DFT results

With TPSS, we obtain for NaMnO2 (space group P-1) a largest single-site spin moment (m_max) of 3.524 Bohr magnetons. Experimentally, it has an ordered moment of 2.92 μB (for Mn, neutron powder diffraction).

With HSE06@PBE, we obtain for SrH2 (space group Pnma) (on the lattice of BaH2) a calculated direct gap Eg,dir of 4.798 eV.